First-principles data

MACE-MPA-0 (machine-learned potential) gives Hf2N4TiZr (Cm, no. 8) a Voigt–Reuss–Hill shear modulus of 133.9 GPa, a Young's modulus E in the Hill approximation of 343.5 GPa, a highest Γ-point phonon frequency of the simulation cell of 530.0 1/cm, a mixing enthalpy with respect to C2/m ZrTi3N4 and C2/m ZrHf3N4 of 3.536 meV per atom, a Poisson's ratio (Voigt–Reuss–Hill average) of 0.283 and a longitudinal sound speed in the polycrystalline material of 6.619 km/s.

GGA-PBEsol predicts that rhombohedral LaGaO3 (R-3c) has a unit-cell parameter a of 5.526 Å, a cell length c of 13.28 Å, a ρ_calc of 7.282 g cm⁻³, an avg. NN distance rNN of 2.060 Å and a mean separation ⟨d⟩ between gallium and its 6 closest neighbors of 1.975 Å. Measurements on it find a = 5.543, c = 13.437 Å (trigonal). Measurements on LaGaO3 (perovskite, Pnma) find a density of 7.208 g/cm³ (from unit-cell volume).

DFT-LDA gives the yttrium orthoscandate (11-20) surface (R3c, no. 161) (film thickness 5.5 Å) (remark: doubtful: it includes the strain energy of another functional's geometry) a surface energy γ of 1.52 J/m^2.

DFT-LDA gives the Cd3MgTe4 (11-20) surface (R3m, no. 160) (film thickness 4.6 Å) a CBM depth below vacuum of 3.26 eV.

GGA-PBEsol predicts that CGeSi2 (R3m, no. 160) has a unit-cell parameter a of 3.347 Å and a cell length c of 18.24 Å.

DFT-LDA predicts that the (010) surface of CsInTe3 (P21/c) (13.3 Å film) has an ionization potential of 4.35 eV.

GGA-PBE gives the point defect As_Si in B20 cobalt monosilicide (P213, no. 198) (substituted fraction x = 1/16) (remark: doubtful: it includes the strain energy of another functional's geometry) a ΔE_sub of 1.47 eV.

GGA-PBEsol predicts that the neutral point defect V_Ge (next to 6 Fe and 3 Hf) in FeGeHf (P31m, no. 157) (calculated in a cell of 27 atoms) has a mean density of states in a window of roughly ±0.4 eV centred on EF of 0.714 states/eV per atom, a spin polarisation near the Fermi level of -15.54 %, a total spin moment per cell of 3.268 Bohr magnetons and a maximum local spin moment of 1.168 Bohr magnetons.

SevenNet-0+D3(BJ) (machine-learned potential) gives the neutral point defect Se_i in SSeSn (P21/m, no. 11) (+1.6% biaxial strain in the (100) plane (hexagonal {0001}), 24-atom supercell, referenced to the pure elements) a formation energy E_f of 0.81 eV.

rev-vdW-DF2 predicts that Br6IrTi (C2/c, no. 15) has a maximum local spin moment of 0.841 Bohr magnetons.

PET-OMat-S (machine-learned potential) gives galena (lead monosulfide) (Fm-3m, no. 225) a compression modulus of 49 GPa. Measurements on it find a bulk modulus of 51 GPa (alpha, rock salt (B1), angle-dispersive powder XRD in DAC).

MEAM (force field) predicts that the Cu4Pt (001) surface (Immm, no. 71) (film thickness 19.5 Å) has a surface energy γ of 1.37 J/m^2.

HSE06@PBE predicts that the (111) surface of Na2Te (Fm-3m) (8.4 Å film) has a theoretical direct band gap of 2.916 eV.

PET-OMat-S (machine-learned potential) gives the Cd2SeTe (11-20) surface (P3m1, no. 156) (film thickness 13.3 Å) a surface energy γ of 0.16 J/m^2.

MS2 gives GeNiPd (P4/nmm, no. 129) a mean density of states in a window of roughly ±0.4 eV centred on EF of 0.202 states/eV per atom.

GGA-PBE predicts that AlCr4CuS8 (F-43m, no. 216) has a maximum local spin moment of 2.899 Bohr magnetons. Measurements on it find an ordered moment of 2.2 μB (for Cr, 2 K, powder neutron diffraction).

GGA-PBEsol gives the neutral point defect V_Cu in L12 Au3Cu (calculated in a cell of 32 atoms) a mean density of states in a window of roughly ±0.4 eV centred on EF of 0.280 states/eV per atom.

DFT-LDA predicts that cubic tungsten monocarbide has a cell volume per atom of 10.2 Å3/atom. Experiment gives WC (P-6m2) a volume of 10.38 Å³/atom (diffraction).

GGA-PBEsol predicts that the point defect Zr_Sc in scandium monosulphide (Immm, no. 71) (6.25% Zr-doped, under -0.75% (110) epitaxial strain) has a mean density of states in a window of roughly ±0.4 eV centred on EF of 0.501 states/eV per atom.

GGA-PBE predicts that the point defect P_C (next to 6 Nb) in Al2C2Nb3Ti (P3m1, no. 156) (substituted fraction x = 1/8) (remark: doubtful: it includes the strain energy of another functional's geometry) has a ΔE_sub of 1.75 eV.

GGA-PBEsol predicts that AlO4ScZn (Imma, no. 74) has a cell volume per atom of 10.6 Å3/atom.

GGA-PBEsol predicts that the CHfMoN (11-20) surface (P3m1, no. 156) (film thickness 9.0 Å) has an electron work function of 4.07 eV.

PBE+D3 predicts that a 2D sheet of BiSbTe3 (R3m, no. 160) (N = 3 layers) has a hole eff. mass (directional harmonic avg.) of 0.317 m₀.

GGA-PBE gives tungsten monophosphide (P-6m2, no. 187) a theoretical Eg of 0.00 eV. Experiment gives WP (Pnma) a band gap of 0 eV (a metal, no gap).